Computed values

CoCuMo2 (P4/mmm); SevenNet-0 (machine-learned potential); bulk modulus K: 304 GPa
CoFe3Pt4 (C2/m), -0.5% [001] uniaxial strain; DFT (PBE); V/N: 13.9 Å³/atom
rutile SnO2 (P42/mnm); PET-OMat-S (machine-learned potential); V/N: 12.6 Å³/atom [measured: volume 11.91 Å³/atom (diffraction)]
BiGeMg10 (C2); AM05; V/N: 22.4 Å³/atom
ordered GeS0.5Se0.5, 2D sheet, biaxially strained in plane by +4%; DFT (PBEsol); nearest-neighbor distance averaged over all atoms: 2.432 Å; z_max − z_min of the atomic positions: 2.458 Å; minimum first-shell coordination distance d_min of Ge: 2.361 Å; d_max from Ge to its first coordination shell: 2.670 Å
RuWO5 (I4mm); DFT-LDA; magnetic moment: 0.00 μB/atom
Ba2F2GaO4Sc (I4/mmm); MACE-MPA-0 (machine-learned potential); V/N: 14.2 Å³/atom
LaO (Fm-3m), with the lattice vectors of CeO; DFT (PBEsol) (remark: doubtful); N(E) within ~0.2 eV of EF: 0.430 states/eV per atom
F4LiSc (R-3m), at 1.5 GPa; DFT (PBE); calculated band-gap energy: 5.94 eV
TaTe2, 2D sheet; DFT (PBEsol); nearest-neighbor distance averaged over all atoms: 2.781 Å; z_max − z_min of the atomic positions: 3.653 Å; a: 3.631 Å; ⟨dNN⟩ (Te site, 3-fold coordination): 2.781 Å
IrNiSi2 (Pmn21), +1.5% biaxial strain in the (001) plane; DFT (PBE); a: 3.528 Å; b-axis lattice constant: 5.345 Å; unit cell dimension c: 5.843 Å; theoretical density: 9.255 g/cm^3; nearest-neighbor distance averaged over all atoms: 2.377 Å; minimum first-shell coordination distance d_min of Si: 2.372 Å
AgZn3 (P-6m2), (0001)-plane biaxial strain: +1.2%; DFT (PBE); V/N: 15.8 Å³/atom